Formula  Symmetry  System  Functional  Cell volume per atom [A^3/atom]  lab value
Ni4YGe  Cmmm, orthorhombic  -  PBEsol  13.5  -
Mg2SrH6  P-31m, trigonal  -0.75% biaxial strain in the (11-20) plane  vdW-DF-C09  12.7  -
Ru2SrGeP  I4mm, tetragonal  -  HSE06  18.2  -
Sn3SiGe4  Amm2, orthorhombic  +1% biaxial strain in the (100) plane  SCAN  27.3  -
ilmenite-type NbNaO3  -  -  r2SCAN  12.8  volume = 12.83 Å³/atom (diffraction)
GeBi2Te4  R-3m, rhombohedral  -1.2% uniaxial strain along [1-100]  r2SCAN+rVV10  32.4  unstrained GeBi2Te4 (R-3m): volume = 29.61 Å³/atom (diffraction)
Ga2La3  I4/mmm, tetragonal  -  LDA  26.9  -
ZnInAlTe4  I-4  -  optB88-vdW  32.9  -
Pb3Sn3S2Se4  C2, monoclinic  +0.5% biaxial strain in the (010) plane  PET-OMat-S (machine-learned potential)  28.2  -
Al4BAs5  R3m, rhombohedral  -  GFN1-xTB (tight binding)  20.0  -
Zn4MgTe5  R-3m, rhombohedral  -  SevenNet-0 (machine-learned potential)  24.6  -
Rb2PdCl4  P4/mmm  -  PET-MAD-S 1.6+D3(BJ) (machine-learned potential)  31.3  -
Sr2CN2F2  P-3m1, trigonal  -1% uniaxial strain along [1-100]  SevenNet-l3i5 (machine-learned potential)  17.3  -
WCaBa2O6  C2/m, monoclinic  -1% uniaxial strain along [001]  r2SCAN  14.8  unstrained WCaBa2O6 (I4/m): volume = 14.81 Å³/atom (diffraction)
SnBaS3  R-3c, rhombohedral  -  HSE06  25.1  -
Sn2Si3  Imm2  at 6 GPa  PET-OMAD-S (machine-learned potential)  23.3  -
Fe3WSi2  P4/mmm, tetragonal  -  HSE06  10.9  -
SnZn2GeN4  I-4, tetragonal  +1% uniaxial strain along [001]  r2SCAN  12.4  -
SnNi3  P63/mmc, hexagonal  +0.8% biaxial strain in the (0001) plane  vdW-DF3-opt1  12.6  unstrained SnNi3 (P63/mmc): volume = 12.89 Å³/atom (diffraction)
BaSrCaAs2  Cmc21  -  PBEsol  32.6  -
Zn2MgSrGe2  C2/m, monoclinic  -  r2SCAN  20.8  -
LaSn  P21/m  -  HSE06  31.9  -
Li2HgTe2  I4/mmm  -  r2SCAN  30.5  -
AuLu2Hf  P4/mmm, tetragonal  -  PET-OMat-S (machine-learned potential)  23.6  -
Cd3Ir2  P-3m1, trigonal  -  PBEsol  18.9  -
AgHg2GaSe3S  Cm  -  HSE06  26.4  -
In4RbI5  I4/m, tetragonal  +2.25% biaxial strain in the (001) plane  PET-OMAD-S (machine-learned potential)  42.5  -
SnCuLu  P63mc, hexagonal  -  LDA  19.3  -
Cd3Mg2Se2Te3  Imm2, orthorhombic  at 8 GPa  PBEsol  27.1  -
KNaTiF6  P312  +2% biaxial strain in the (10-10) plane  PET-OMat-S (machine-learned potential)  17.7  -
MoMgN2  P63/mmc, hexagonal  at 3 GPa  PBEsol  9.5  MoMgN2 (P63/mmc) at ambient pressure: volume = 9.68 Å³/atom (298 K, diffraction)
La2Sr2O2Te3  C2/m, monoclinic  -  MS0  30.0  -